DFT results

crystal; space group; system; method; result; measured
chromous orthosilicate (Cr2SiO4); Fddd, orthorhombic; -; rVV10; "length of lattice vector a 5.781 Å; b-axis length 9.693 Å; c 11.109 Å"; a = 5.701, b = 9.585, c = 11.165 Å (diffraction, on the paper's own axes)
La4Cu6MnS10; P-1, triclinic; -; LDA; "length of lattice vector a 6.395 Å; b-axis length 7.157 Å; c 8.629 Å; α 83.30 deg; unit-cell angle β 74.18 deg; angle between the a and b axes 89.83 deg"; -
KInSe2; C2/c, monoclinic; -; RPBE; volume per atom 35.9 Å^3/atom; volume 31.17 Å³/atom (diffraction)
orthorhombic perovskite strontium zirconium oxide; Pnma, orthorhombic; -; GGA-PBE; calculated electronic band gap 3.72 eV; -
perovskite dysprosium ferrite; -; -; HSEsol; high-frequency dielectric constant ε∞ 5.06; -
AuSe; C2/m; -; r²SCAN-L; formation energy from the elements -0.12 eV per atom; formation enthalpy -9.008 kJ/mol
C14 zirconium dialuminide; -; -; MS2; "length of lattice vector a 5.269 Å; c 8.729 Å"; a = 5.282, c = 8.748 Å (Zn2Mg type)
K4Ge(P2S6)2; C2/c; -; revPBE+D3; calculated electronic band gap 1.97 eV; K4Ge(P2S6)2 (monoclinic): band gap 3.0 eV (single crystal)
orthorhombic caesium lead bromide; -; -; r²SCANh; calculated electronic band gap 2.87 eV; -
Ba2HgS5; Pnma, orthorhombic; -; HSE06, corrected for spin-orbit coupling; calculated electronic band gap 2.71 eV; -
CeN; Fm-3m; -; RPBE; length of lattice vector a 5.092 Å; a = 5.023 Å (NaCl type)
FeB-type thorium monosilicide; -; -; r²SCAN; "length of lattice vector a 7.990 Å; b-axis length 4.127 Å; c 5.917 Å"; a = 7.88, b = 4.15, c = 5.89 Å (diffraction, on the paper's own axes)
O'3-sodium nickel dioxide; -; -; GGA-PBEsol; volume per atom 9.8 Å^3/atom; volume 9.98 Å³/atom (diffraction)
tetragonal ferrous selenide; -; -; r²SCAN; formation energy from the elements -0.41 eV per atom; formation enthalpy -0.358 eV/atom (298 K)
alpha-strontium; -; -; OFR2; "elastic tensor component C33 15.9 GPa; elastic tensor component C44 9.7 GPa; elastic tensor component C66 9.7 GPa"; C44 9.9 GPa (from measured phonon spectra)
sylvanite (AgAuTe4); -; -; HSE06+D3; "length of lattice vector a 8.821 Å; b-axis length 4.381 Å; c 9.992 Å; unit-cell angle β 124.18 deg"; b = 4.478 Å (X-ray structure refinement, on the paper's own axes)
CdI2-type zirconium(IV) selenide; -; on the r2SCAN+rVV10 structure; DD-r²SCANH with spin-orbit coupling; calculated electronic band gap 0.91 eV; band gap 1.1 eV (1T)
barium magnesium tantalum oxide (Ba3MgTa2O9); P-3m1, trigonal; -; B3LYP; static dielectric constant 32.9; static permittivity 25 (ceramic, at 10.5 GHz)
BiMn2O5; Pbam; -; LDA; formation energy from the elements -1.82 eV per atom; -
BaGa2Si2O8; C2/c; -; r²SCAN; formation energy from the elements -2.78 eV per atom; -
zinc monoarsenide (ZnAs); Pbca, orthorhombic; -; SCAN; formation energy from the elements -0.15 eV per atom; -
orthorhombic palladium disulfide; Pbca, orthorhombic; -; PET-MAD (a learned potential that was trained on r²SCAN), at its own relaxed structure and not DFT's; volume per atom 20.2 Å^3/atom; volume 18.99 Å³/atom (diffraction)
P-phase NaNbO3; Pbcm; -; MS2; formation energy from the elements -2.57 eV per atom; formation enthalpy -1315.9 kJ/mol (298 K)
perovskite potassium trifluoronickelate; -; -; HSE06+D3; volume per atom 12.7 Å^3/atom; -